{"compound": "L12 Pt3Ag", "space_group": "Pm-3m", "method": "PET-OMat-S (machine-learned potential)", "volume [Å³/atom]": 16.0, "lab value": "volume 14.83 Å³/atom (diffraction)"}
{"compound": "Pd9MnTa2", "space_group": "I4/mmm", "system": "+1.2% [100] uniaxial strain", "method": "GGA-PBEsol", "remark": "not the ground state", "volume [Å³/atom]": 14.9}
{"compound": "AlLaGe", "space_group": "P-6m2", "method": "WC", "volume [Å³/atom]": 23.0, "lab value": "AlLaGe (I41md): volume 23.23 Å³/atom (diffraction)"}
{"compound": "K2InSbI6", "space_group": "R3", "method": "GGA-PBEsol", "volume [Å³/atom]": 44.2}
{"compound": "K2NiF4-type VSr2O4", "method": "MACE-MPA-0 (machine-learned potential)", "volume [Å³/atom]": 13.7, "lab value": "volume 13.22 Å³/atom (diffraction)"}
{"compound": "Rb2NaZnF6", "space_group": "Fm-3m", "method": "WC", "volume [Å³/atom]": 15.2}
{"compound": "Co3Cu2AgIn2", "space_group": "R3m", "method": "HSE", "volume [Å³/atom]": 15.6}
{"compound": "C3H5N9", "space_group": "P-1", "method": "r²SCAN+D3(BJ)", "volume [Å³/atom]": 9.6, "lab value": "volume 9.92 Å³/atom (150 K, diffraction)"}
{"compound": "B6NP4As", "space_group": "P3m1", "method": "TM", "volume [Å³/atom]": 10.9}
{"compound": "ordered Hg0.6Zn0.4S", "space_group": "R3m", "system": "+1% (11-20) biaxial strain", "method": "optPBE-vdW", "volume [Å³/atom]": 24.7}
{"compound": "MgCs2Br2Cl2", "space_group": "I4/mmm", "method": "GGA-PBEsol", "volume [Å³/atom]": 32.5}
{"compound": "Ni2PtTiSi4", "space_group": "Pm", "system": "-2% [001] uniaxial strain", "method": "GGA-PBEsol", "volume [Å³/atom]": 13.5}
{"compound": "Au5Ba", "space_group": "P6/mmm", "method": "MACE-MPA-0 (machine-learned potential)", "volume [Å³/atom]": 23.9, "lab value": "volume 21.23 Å³/atom (diffraction)"}
{"compound": "Y5NiSe4", "space_group": "I4/m", "system": "+1.6% biaxial strain in the (001) plane", "method": "HSE", "volume [Å³/atom]": 24.2}
{"compound": "ordered K0.5Na2.5As", "space_group": "Immm", "method": "BEEF-vdW", "volume [Å³/atom]": 31.9}
{"compound": "Sc2Te3", "space_group": "Fddd", "method": "PET-OMat-S (machine-learned potential)", "volume [Å³/atom]": 30.4, "lab value": "volume 29.41 Å³/atom (298 K, diffraction)"}
{"compound": "NiPt2", "space_group": "Immm", "system": "NM calculation", "method": "GGA-PBEsol", "volume [Å³/atom]": 13.6}
{"compound": "Nb3TiC4", "space_group": "Pmm2", "method": "HSE", "volume [Å³/atom]": 11.9}
{"compound": "SrBaGeS4", "space_group": "P2_1/m", "system": "-2.4% [100] uniaxial strain", "method": "GGA-PBEsol", "volume [Å³/atom]": 25.5}
{"compound": "In4N2PSb", "space_group": "Amm2", "method": "GGA-PBEsol", "volume [Å³/atom]": 21.8}
{"compound": "LiH4PCO3", "space_group": "P2_1/c", "system": "+2.4% [010] uniaxial strain", "method": "r²SCAN+D3(BJ)", "volume [Å³/atom]": 9.7, "lab value": "unstrained LiH4PCO3 (P21/c): volume 9.95 Å³/atom (85 K, diffraction)"}
{"compound": "Ge2BiSc3Te8", "space_group": "Pm", "system": "+1% [010] uniaxial strain", "method": "rev-vdW-DF2", "volume [Å³/atom]": 30.1}
{"compound": "TlNiSe", "space_group": "C2/m", "method": "HISS", "volume [Å³/atom]": 23.1}
{"compound": "AuY", "space_group": "Cmcm", "method": "r²SCAN+SOC", "volume [Å³/atom]": 23.6, "lab value": "AuY (Pm-3m): volume 22.54 Å³/atom (diffraction)"}
{"compound": "Nb12O29", "space_group": "C2/m", "system": "-1.6% (100) biaxial strain", "method": "r²SCAN", "volume [Å³/atom]": 13.8, "lab value": "unstrained Nb12O29 (C2/m): volume 13.96 Å³/atom (diffraction)"}
{"compound": "YInTi2O7", "space_group": "Imma", "method": "r²SCAN", "volume [Å³/atom]": 11.4}
{"compound": "B2AsBi", "space_group": "R3m", "method": "GGA-PBEsol", "volume [Å³/atom]": 16.8}
{"compound": "TaNbCo4Al2", "space_group": "P4/mmm", "method": "SevenNet-l3i5 (machine-learned potential)", "volume [Å³/atom]": 13.3}
{"compound": "Ba4Co2AuZn", "space_group": "P-6m2", "method": "r²SCAN+rVV10", "volume [Å³/atom]": 36.0}
{"compound": "Ba2NiF6", "space_group": "I4/mmm", "method": "r²SCAN", "volume [Å³/atom]": 14.8}
{"compound": "alpha-CF4", "space_group": "C2/c", "method": "r²SCAN+D4", "volume [Å³/atom]": 12.6, "lab value": "volume 13.28 Å³/atom (diffraction)"}
{"compound": "Zr2TiC2", "space_group": "Immm", "method": "GGA-PBEsol", "volume [Å³/atom]": 14.0}